formula & symmetry & measured & functional & cell volume per atom [Å³/atom] \\
\hline
CeNi₂Al₃ & #191 & - & r2SCAN+D3 & 15.8 \\
rock-salt ZrC & #225 & volume 12.98 Å³/atom (298 K, diffraction) & B3LYP & 13.3 \\
OsGe₂ & #12 & - & r2SCAN0 & 15.3 \\
Bi₂Hg₃S₂Cl₈ & #12 & volume 26.40 Å³/atom (293 K, diffraction) & revTPSS & 27.5 \\